CuSi (#71) / PBEsol / v_t (polycrystal) 3.122 km/s / elastic-constant Debye temperature T_D 434.9 K
CoNi5 (#189) / r2SCAN / v_t (polycrystal) 3.079 km/s / elastic-constant Debye temperature T_D 468.6 K
Zn6SSe2Te3 (#39) / Stillinger-Weber (force field) / v_t (polycrystal) 2.472 km/s / elastic-constant Debye temperature T_D 281.3 K
Cu2SnTe3 (#8), Cm site ordering / PET-OMat-S (machine-learned potential) / v_t (polycrystal) 1.454 km/s / elastic-constant Debye temperature T_D 158.0 K
GaN (gallium nitride) (#136) / r2SCAN / v_t (polycrystal) 3.909 km/s / elastic-constant Debye temperature T_D 567.9 K; vs experiment: GaN (P63mc): transverse speed of sound 4.444 km/s (single crystal, average of measured single-crystal elastic constants), Debye temperature 600 K (298 K)
Yb4Bi2O (I4/mmm) / vdW-DF2 / v_t (polycrystal) 1.794 km/s / elastic-constant Debye temperature T_D 195.8 K
BaTiRuO6 (#162) / SevenNet-0 (machine-learned potential) / v_t (polycrystal) 2.178 km/s / elastic-constant Debye temperature T_D 292.9 K
Pt2Cu2Mn (R-3m), on the lattice of Pt2Cu2Al / PBEsol / v_t (polycrystal) 2.272 km/s / elastic-constant Debye temperature T_D 317.3 K
Co8Pt (#139) / PBEsol / v_t (polycrystal) 3.252 km/s / elastic-constant Debye temperature T_D 485.6 K
AgCu2AsSe4 (#111) / PBEsol (remark: doubtful) / v_t (polycrystal) 1.532 km/s
BeCu2ZrS4 (#40) / PET-MAD-S 1.6 (machine-learned potential) / v_t (polycrystal) 2.856 km/s / elastic-constant Debye temperature T_D 365.1 K
Pd5Cu3 (#107), at the lattice parameters of Ag5Cu3 / r2SCAN (remark: doubtful) / v_t (polycrystal) 1.853 km/s / elastic-constant Debye temperature T_D 250.6 K